In2 La1 O6 Y1 (space group #156), 9 GPa by PBEsol -> mean atomic volume 12.6 Å3/atom
S2 Se1 Zn3 (space group #8), [100] axis strained by -2.4%, remaining dimensions unchanged by r²SCAN -> electron effective mass m* 0.19 m_e
In1 Li3 Se2 (space group #67), 1.5 GPa by MACE-MPA-0 (machine-learned potential) -> mean atomic volume 24.1 Å3/atom
NbCo2Al (space group P4/mmm) by PBE -> mean atomic volume 12.8 Å3/atom
tetragonal WSi2, ε_biax = -1.5% in the (100) plane by PBEsol (remark: without LO-TO splitting) -> highest phonon wavenumber at q = 0 (without LO–TO splitting) 474 cm^-1; vs observed: WSi2 (I4/mmm): highest zone-centre phonon = 450 cm⁻¹ (film, Raman scattering)
Ge1 Hf1 O4 (space group #65) by PBEsol -> electron effective mass m* 0.33 m_e
rock-salt InAs (space group #225) by r²SCAN -> K0 69 GPa; vs observed: bulk modulus = 40.6 GPa (rock-salt, high-pressure phase, extrapolated to zero pressure, EDXD)
Al1 Nb1 O4 (space group #115), 8 GPa by PBE -> mean atomic volume 9.6 Å3/atom